Simulation summary

We ran PBE on Ba2Si (Cmcm) and found that its volume per atom is 41.5 Å^3/atom. When CaTlI3 (Cmcm) is calculated with r²SCAN+rVV10, the volume per atom is 38.9 Å^3/atom. When AuBa3N (Pm-3m) is calculated with r²SCAN+rVV10, the volume per atom is 32.1 Å^3/atom. We ran r²SCAN+rVV10 on NbAsS2 (R-3m) and found that its volume per atom is 20.3 Å^3/atom. When AgRh6Ge3Sb (P-6m2) is calculated with PBE, the volume per atom is 16.1 Å^3/atom. We ran r²SCAN on NaBaLaCl6 (P3) and found that its volume per atom is 26.2 Å^3/atom. We ran r²SCAN+rVV10 on Cs3H2F4I (Amm2) and found that its volume per atom is 23.4 Å^3/atom. When MoNbO5Cl (Pm) is calculated with r²SCAN+D4, the volume per atom is 15.9 Å^3/atom. We ran r²SCAN on YOs2SiC (Cmcm) and found that its volume per atom is 15.2 Å^3/atom. We ran r²SCAN on YLiS2 (R-3m) and found that its volume per atom is 20.4 Å^3/atom. We ran r²SCAN+D4 on WO2Br2 (Pmc21) and found that its volume per atom is 24.9 Å^3/atom. We ran r²SCAN+rVV10 on FeOCl (Pmmn) and found that its volume per atom is 16.1 Å^3/atom. When FeOCl (Pmmn) is measured, the volume is 16.47 Å³/atom (diffraction). We ran r²SCAN on L21 AlZrNi2 and found that its volume per atom is 14.1 Å^3/atom. When SrHfS2 (P63/mmc) is calculated with r²SCAN, the volume per atom is 20.8 Å^3/atom. We ran r²SCAN+rVV10 on ScAgSe2 (R-3m) and found that its volume per atom is 21.7 Å^3/atom. When ZnCa2Ge2O7 (P-42_1m) is calculated with r²SCAN, the volume per atom is 13.6 Å^3/atom. In experiments on it, the volume is 13.66 Å³/atom (diffraction).